Crystal, Space group, observed, Functional, Result
β-K2CrO4, -, "a = 5.92 Å (oP28, on the paper's own axes)", r²SCAN0, lattice constant a 7.596 Å; lattice constant b 5.836 Å; lattice constant c 10.310 Å
kesterite-type Cu2ZnGeS4, -, "a = 5.342, c = 10.51 Å (X-ray diffraction)", r2SCAN, lattice constant a 5.312 Å; lattice constant c 10.541 Å
B27 TiSi, -, "a = 6.55, b = 3.64, c = 4.99 Å (published cell of synthetic TiSi, on the paper's own axes)", revPBE+D3, lattice constant a 6.357 Å; lattice constant b 3.578 Å; lattice constant c 4.911 Å
RbFeMo2O8 (rubidium iron molybdenum oxide), #164, "a = 5.69, c = 7.48 Å", r²SCAN+U, lattice constant a 5.708 Å; lattice constant c 7.472 Å
K2CuGa3Se6 (potassium copper gallium selenide), #15, -, rev-vdW-DF2, lattice constant a 11.081 Å; lattice constant b 11.100 Å; lattice constant c 20.819 Å; cell angle β 97.72 degrees
NaLiHSiB3O8, P21/c, -, revPBE, lattice constant a 6.933 Å; lattice constant b 14.178 Å; lattice constant c 7.919 Å; cell angle β 124.52 degrees
rutile RuO2, -, "a = 4.51, c = 3.11 Å (tetragonal)", PBE0, lattice constant a 4.497 Å; lattice constant c 3.098 Å
SiS2-type BeCl2, -, "a = 5.285, b = 9.807, c = 5.227 Å (diffraction, on the paper's own axes)", PBE, lattice constant a 6.111 Å; lattice constant b 11.149 Å; lattice constant c 5.251 Å
ThCr2Si2-type BaPd2As2, -, "a = 4.489, c = 10.322 Å (ThCr2Si2-type tetragonal, single crystal, 300 K, powder X-ray diffraction)", AM05, lattice constant a 4.456 Å; lattice constant c 10.350 Å
VCo3 intermetallic, #194, "a = 5.032, c = 12.27 Å (diffraction)", LAK, lattice constant a 5.128 Å; lattice constant c 12.925 Å
titanite (CaTiSiO5), #15, -, HSEsol, lattice constant a 6.531 Å; lattice constant b 8.624 Å; lattice constant c 6.986 Å; cell angle β 113.88 degrees
orthorhombic V2O5, #59, "a = 11.51, c = 4.37 Å (single crystal, on the paper's own axes)", LDA, lattice constant a 3.519 Å; lattice constant b 11.600 Å; lattice constant c 3.985 Å
cubic BaZrO3, #221, "a = 4.192 Å (cubic perovskite, powder, 300 K, X-ray diffraction)", optB86b-vdW, lattice constant a 4.202 Å
BiMnO3, C2/c, "a = 9.569, b = 5.602, c = 9.879 Å (single crystal, 4.8 K, single-crystal X-ray diffraction, on the paper's own axes)", BEEF-vdW, lattice constant a 9.726 Å; lattice constant b 5.632 Å; lattice constant c 9.808 Å; cell angle β 108.54 degrees
CaZn2N2 (calcium zinc nitride), #164, "a = 3.464, c = 6.01 Å (powder X-ray diffraction)", rev-vdW-DF2, lattice constant a 3.447 Å; lattice constant c 5.984 Å
huntite-type YAl3(BO3)4, -, a = 9.295 Å, vdW-DF2, lattice constant a 9.428 Å; lattice constant c 7.408 Å
PbVO2(SeO3)F, #61, "a = 8.147, b = 13.026, c = 9.812 Å (293 K, diffraction, on the paper's own axes)", vdW-DF2, lattice constant a 8.345 Å; lattice constant b 13.346 Å; lattice constant c 10.120 Å
A15 Nb3Ge, -, "a = 5.142 Å (A15, CVD, unirradiated, about 76 at% Nb, X-ray diffraction)", rVV10, lattice constant a 5.199 Å
RuSe2 (ruthenium selenide), #205, a = 5.92 Å (C2 (pyrite type)), PBE+D3, lattice constant a 5.937 Å
Cs2SO4, Pnma, "a = 6.26 Å (oP28, on the paper's own axes)", revPBE, lattice constant a 8.979 Å; lattice constant b 6.414 Å; lattice constant c 11.485 Å
CeVO4, I41/amd, "a = 7.399, c = 6.496 Å (300 K, powder XRD)", BEEF-vdW, lattice constant a 7.470 Å; lattice constant c 6.558 Å
FeSi-type MnSi, -, "a = 4.558 Å (B20, powder, 298 K, XRD Rietveld refinement)", r²SCAN+rVV10, lattice constant a 4.547 Å
B2S3-I, -, -, r2SCAN, lattice constant a 4.156 Å; lattice constant b 10.817 Å; lattice constant c 19.043 Å; cell angle β 96.37 degrees
Hf5Sn3, P63/mcm, "a = 8.36, c = 5.71 Å (D8_8)", BLYP, lattice constant a 8.558 Å; lattice constant c 5.808 Å
HgIn2S4 (mercury indium sulfide), #227, a = 10.83 Å (spinel), PBEsol, lattice constant a 10.875 Å
B27-TiB, -, "a = 6.12, b = 3.06, c = 4.56 Å (diffraction, on the paper's own axes)", rev-vdW-DF2, lattice constant a 6.091 Å; lattice constant b 3.043 Å; lattice constant c 4.547 Å
wurtzite-stannite Li2CdGeS4, -, "a = 7.737, b = 6.85, c = 6.369 Å (single crystal, 295 K, single-crystal X-ray diffraction, on the paper's own axes)", r2SCAN, lattice constant a 7.780 Å; lattice constant b 6.847 Å; lattice constant c 6.404 Å
orthorhombic SiSe2, -, "a = 6.003 Å (quoted from Pearson's Handbook, on the paper's own axes)", r²SCAN+rVV10, lattice constant a 5.999 Å; lattice constant b 9.570 Å; lattice constant c 5.849 Å
LiInS2, Pna21, "a = 6.874, b = 8.033, c = 6.462 Å (orthorhombic wurtzite-type (beta-NaFeO2 type), Pna21 setting, X-ray diffraction, on the paper's own axes)", B3LYP, lattice constant a 7.015 Å; lattice constant b 8.182 Å; lattice constant c 6.622 Å
Ba2GaSe4 (barium gallium selenide), #14, "a = 13.239, b = 6.431, c = 20.643 Å (single crystal, single-crystal X-ray diffraction, on the paper's own axes)", revPBE+D3, lattice constant a 13.124 Å; lattice constant b 6.378 Å; lattice constant c 20.577 Å; cell angle β 104.90 degrees
Zn2Mo3O8 (zinc molybdenum oxide), #186, "a = 5.759, c = 9.903 Å (diffraction)", PBE, lattice constant a 5.811 Å; lattice constant c 10.073 Å
ScAg2 intermetallic, #139, "a = 3.519, c = 8.992 Å (MoSi2 type)", r²SCAN+rVV10, lattice constant a 3.515 Å; lattice constant c 8.875 Å